{"compound": "TiGe2O6", "space_group": "C222", "method": "PW91", "E_form [eV per atom]": -1.94}
{"compound": "ordered Mg0.25Zn0.75O", "space_group": "P3m1, trigonal", "system": "-2.25% biaxial strain parallel to (10-10)", "method": "rigid-ion Morse (force field)", "volume [Å³/atom]": 11.5}
{"compound": "Mg2SiGeO6", "space_group": "R3, rhombohedral", "system": "+0.5% biaxial strain parallel to (0001)", "method": "DFT (PBEsol)", "calculated energy band gap [eV]": 4.81}
{"compound": "CdZnSe2", "space_group": "R3m", "system": "+3% biaxial strain in the (0001) plane", "method": "Stillinger-Weber (force field)", "softest optical mode frequency at q = 0 (negative if unstable) [cm-1]": 70.54}
{"compound": "La3ReO8", "space_group": "Cmcm, orthorhombic", "method": "MACE-MPA-0 (machine-learned potential)", "E_form [eV per atom]": -3.02}
{"compound": "TaRuCoAl", "space_group": "P4mm", "method": "DFT (PBEsol)", "volume [Å³/atom]": 13.6}
{"compound": "CsRbZrCl6", "space_group": "F-43m, cubic", "method": "DFT (LDA)", "remark": "doubtful", "directional harmonic mean hole mass ⟨1/m_h*⟩⁻¹ [m_0]": 1.380}
{"compound": "MgCdAs2O7", "space_group": "C2, monoclinic", "method": "MACE-MPA-0 (machine-learned potential)", "softest optical mode frequency at q = 0 (negative if unstable) [cm-1]": -64.47}
{"compound": "Zr2CO", "space_group": "P4/mmm, tetragonal", "method": "DFT (PBEsol)", "elastic stiffness constant C13 [GPa]": 87.95, "elastic stiffness constant C33 [GPa]": 544.1, "elastic stiffness constant C44 [GPa]": 105.9, "polycrystalline Poisson's ratio ν (Hill average)": 0.254, "polycrystalline longitudinal elastic wave velocity v_l [km/s]": 7.689, "polycrystalline shear wave velocity [km/s]": 4.418}
{"compound": "wurtzite zinc sulfide", "system": "-1.2% uniaxial strain parallel to [11-20]", "method": "Stillinger-Weber (force field)", "energy difference ΔE with respect to the unstrained lattice [meV per atom]": 0.618, "longitudinal stress in uniaxial tension (+) or compression (−) [GPa]": -0.857}
{"compound": "Al3SbAs2", "space_group": "I-4m2, tetragonal", "method": "PET-OMat-S (machine-learned potential)", "softest optical mode frequency at q = 0 (negative if unstable) [cm-1]": 69.70}
{"compound": "lanthanum zinc titanate", "space_group": "Fm-3m, cubic", "method": "vdW-DF-C09", "remark": "doubtful", "directional harmonic mean hole mass ⟨1/m_h*⟩⁻¹ [m_0]": 0.761}
{"compound": "Cu6GaSn", "space_group": "Pmm2, orthorhombic", "system": "+0.8% biaxial strain parallel to (001)", "method": "DFT (PBEsol)", "a [Å]": 4.274, "unit cell dimension b [Å]": 5.382, "c-axis length [Å]": 4.538, "mass density [g/cm³]": 9.061, "average nearest-neighbour interatomic distance [Å]": 2.572, "shortest Sn–neighbor distance in the first coordination shell [Å]": 2.663}
{"compound": "Na4AgF3Br2", "space_group": "Immm, orthorhombic", "system": "uniaxially strained by +2% along [010], zero transverse strain", "method": "DFT (PBEsol)", "calculated energy band gap [eV]": 1.55}
{"compound": "1T-hafnium disulfide", "space_group": "P-3m1, trigonal", "system": "-1.5% biaxial strain parallel to (0001)", "method": "PBE+D3(BJ)", "(0001) out-of-plane strain [%]": 0.531}
{"compound": "B2 MgAg", "space_group": "Pm-3m, cubic", "system": "at 16 GPa", "lab value": "MgAg (Pm-3m) at ambient pressure: volume 18.16 Å³/atom (diffraction)", "method": "DFT (PBEsol)", "volume [Å³/atom]": 15.2}